{"compound": "triclinic Al2ZnP2I2", "space_group": "P1", "method": "PET-MAD-S 1.6 (machine-learned potential)", "Hill shear modulus [GPa]": 17.10, "VRH-averaged elastic modulus E [GPa]": 41.89, "frequency of the highest optical mode at Γ in the computed cell [1/cm]": 494.2, "energy per atom referenced to the C2-ordered phase with 50% unlike pairs [meV atom⁻¹]": 5.121, "ν (Hill average)": 0.225, "longitudinal sound velocity vl (polycrystalline) [km s⁻¹]": 3.585}
{"compound": "orthorhombic MoWTaP3", "space_group": "Amm2", "system": "+1.2% strain applied along the [100] axis", "method": "DFT (PBE)", "mean density of states in a window of roughly ±0.2 eV centred on EF [states/eV per atom]": 0.445, "strain energy per atom [meV atom⁻¹]": 2.236, "uniaxial stress σ (positive in tension) [GPa]": 3.920}
{"compound": "beta-tin Si", "space_group": "I41/amd", "system": "+2% biaxial strain in the (001) plane", "method": "DFT (PBEsol)", "mean density of states in a window of roughly ±0.2 eV centred on EF [states/eV per atom]": 0.365, "average electron speed at the Fermi level [10⁵ m/s]": 12.63, "strain energy per atom [meV atom⁻¹]": 6.902, "direction-averaged in-plane stress σip (positive for tension) [GPa]": 3.994}
{"compound": "hexagonal Pb2KPCl2", "space_group": "P-6m2", "system": "P = 2 GPa", "method": "DFT (PBE)", "computed bandgap [eV]": 0.28}
{"compound": "hexagonal AlSrGe", "space_group": "P-6m2", "method": "MACE-MPA-0 (machine-learned potential)", "remark": "without LO-TO splitting", "highest-frequency Γ mode without LO–TO splitting [1/cm]": 306}
{"compound": "CdMnTi2O6", "space_group": "R3", "system": "+0.75% biaxial strain in the (0001) plane", "method": "DFT (LDA)", "net magnetic moment μ [μB per atom]": 0.50}
{"compound": "orthorhombic ZnSn5O6", "space_group": "Pmm2", "system": "+1% strain applied along the [010] axis", "method": "r2SCAN+D3(BJ)", "mh* (harmonic average over directions) [m₀]": 0.792, "strain energy per atom [meV atom⁻¹]": 0.158, "uniaxial stress σ (positive in tension) [GPa]": 0.313}
{"compound": "orthorhombic Ge3Si5", "space_group": "Amm2", "method": "HSE06@PBE", "computed minimum vertical band gap [eV]": 1.120}
{"compound": "rhombohedral lithium osmate", "space_group": "R-3c", "system": "biaxial ε∥ = -1.5%, (0001) plane", "method": "DFT (r2SCAN)", "mean density of states in a window of roughly ±0.2 eV centred on EF [states/eV per atom]": 0.547, "strain energy per atom [meV atom⁻¹]": 4.390, "direction-averaged in-plane stress σip (positive for tension) [GPa]": -4.738}
{"compound": "wurtzite AlAs", "space_group": "P63mc", "system": "+3% biaxial strain in the (0001) plane", "method": "DFT (LDA)", "atomic volume [Å³/atom]": 23.5, "lab value": "unstrained AlAs (F-43m): volume = 22.67 Å³/atom (diffraction)"}
{"compound": "tetragonal WTaC2", "space_group": "P4/mmm", "method": "rev-vdW-DF2", "mean density of states in a window of roughly ±0.2 eV centred on EF [states/eV per atom]": 0.399, "average electron speed at the Fermi level [10⁵ m/s]": 8.407}
{"compound": "orthorhombic disodium metasilicate", "space_group": "Cmc21", "system": "ε_biax = +2% in the (010) plane, all other strains zero", "method": "DFT (PBEsol)", "remark": "without LO-TO splitting", "highest-frequency Γ mode without LO–TO splitting [1/cm]": 983}
{"compound": "trigonal AlInN2", "space_group": "P3m1", "method": "optB88-vdW", "atomic volume [Å³/atom]": 13.5}
{"compound": "trigonal AlBaSiH", "space_group": "P3m1", "system": "biaxial ε∥ = +1%, (10-10) plane", "method": "DFT (PBEsol)", "strain energy per atom [meV atom⁻¹]": 1.130, "direction-averaged in-plane stress σip (positive for tension) [GPa]": 1.028}
{"compound": "rhombohedral Pd2KO3", "space_group": "R-3m", "system": "biaxial ε∥ = +1%, (0001) plane", "method": "PBE0@PBE", "computed bandgap [eV]": 2.42}
{"compound": "CoAl", "space_group": "R-3m", "system": "spins alternating (10-11) planes", "method": "DFT (PBE)", "mean density of states in a window of roughly ±0.4 eV centred on EF [states/eV per atom]": 1.085, "maximum local spin moment [μ_B]": 0.000, "ΔE vs. the FM-initialized calculation [meV per Co atom]": 20.11}
{"compound": "rhombohedral Ti2ZrHf2N5", "space_group": "R-3m", "method": "MACE-MPA-0 (machine-learned potential)", "min. optical phonon freq. at Γ (imag. as negative) [1/cm]": 81.45}
{"compound": "rhombohedral Hg4CdSeTe4", "space_group": "R-3m", "method": "DFT (PBEsol)", "formation enthalpy [eV per atom]": -0.10}
{"compound": "rhombohedral barium metatitanate", "method": "hybrid DFT (HSE06)", "computed bandgap [eV]": 4.01, "lab value": "BaTiO3 (P4mm): band gap = 3.05 eV (approximate value)"}
{"compound": "monoclinic MoWV2Nb2", "space_group": "C2/m", "system": "with the lattice vectors of Zr2V2WMo", "method": "DFT (LDA)", "computed bandgap [eV]": 0.00}
{"compound": "tetragonal mercury ferrite", "space_group": "I41/amd", "method": "PBE+U", "maximum local spin moment [μ_B]": 4.280}
{"compound": "cubic Ir4TiNb", "space_group": "F-43m", "method": "DFT (PBEsol)", "computed bandgap [eV]": 0.00}
{"compound": "monoclinic Sn2Ge2SSe3", "space_group": "Pm", "system": "P = 3 GPa", "method": "r2SCAN+rVV10", "computed bandgap [eV]": 0.43}
{"compound": "tetragonal lead zirconate titanate 50/50", "space_group": "P4mm", "system": "biaxial ε∥ = +2.4%, (001) plane", "method": "DFT (r2SCAN)", "mh* (harmonic average over directions) [m₀]": 0.596}
{"compound": "rhombohedral indium gallium zinc oxide", "space_group": "R3m", "system": "+0.8% strain applied along the [11-20] axis", "method": "DFT (PBE)", "computed minimum vertical band gap [eV]": 1.065, "lab value": "unstrained InGaZnO4 (R-3m): band gap = 3.27 eV (powder, optical gap)"}
{"compound": "tetragonal SnBaO2", "space_group": "P4mm", "method": "DFT (LDA)", "elastic stiffness c33 [GPa]": 63.24, "elastic stiffness c44 [GPa]": 44.33, "ν (Hill average)": 0.292}
{"compound": "tetragonal MnCaSi", "space_group": "P4/nmm", "method": "DFT (r2SCAN)", "net magnetic moment μ [μB per atom]": 0.77}
{"compound": "trigonal AlIn2As3", "space_group": "P3m1", "method": "DFT (PBEsol)", "θD from the mean sound velocity [K]": 272.5}
{"compound": "hexagonal SnMn3", "space_group": "P63/mmc", "system": "biaxial ε∥ = +1.6%, (0001) plane", "method": "DFT (PBEsol)", "net magnetic moment μ [μB per atom]": 1.25}
{"compound": "monoclinic Co5Ge2Si3", "space_group": "C2/m", "method": "DFT (PBE)", "net magnetic moment μ [μB per atom]": 0.17}
{"compound": "Mn2SbAs", "space_group": "P-6m2", "method": "RPBE", "atomic volume [Å³/atom]": 19.1}
{"compound": "cubic AuYCs2Cl6", "space_group": "Fm-3m", "method": "SevenNet-0 (machine-learned potential)", "atomic volume [Å³/atom]": 32.1}